Calculated properties

Formula; Space group; Case; Theory; Result; lab value
tetragonal Al2 As2 Ga1 Sb1; I-4m2, no. 119; -; PET-OMAD-S+D3(BJ) (machine-learned potential); bulk modulus 64 GPa; -
tetragonal Bi2 O2 Se1; I4/mmm, no. 139; -; GGA-PBEsol; volume 18.2 Å³/atom; volume 18.49 Å³/atom (diffraction)
InAlP2; P-4m2; on the lattice of GaAlP2; LDA; hole mass (harmonic mean over directions) 0.274 m_e; -
cubic Cd1 O1; Fm-3m, no. 225; -; GGA-PBEsol; volume 13.0 Å³/atom; volume 12.94 Å³/atom (diffraction)
orthorhombic Al1 Ga1 P1 Sb1; Pmm2, no. 25; under uniaxial strain of -3.6% in the [010] direction; TPSS; volume 24.4 Å³/atom; -
C; Fd-3m; at 12 GPa; LCBOP (force field); volume 5.5 Å³/atom; C (Fd-3m) at ambient pressure: volume 5.67 Å³/atom (323 K, diffraction)
AlB2-type HfB2; P6/mmm, no. 191; under 2.5 GPa pressure; r²SCAN; volume 9.8 Å³/atom; HfB2 (P6/mmm) at ambient pressure: volume 9.90 Å³/atom (diffraction)
tetragonal Al1 B1 N1 Ni1; P4/nmm, no. 129; -; GGA-PBEsol; lowest optical phonon at the zone centre (negative if imaginary) -305.2 cm⁻¹; -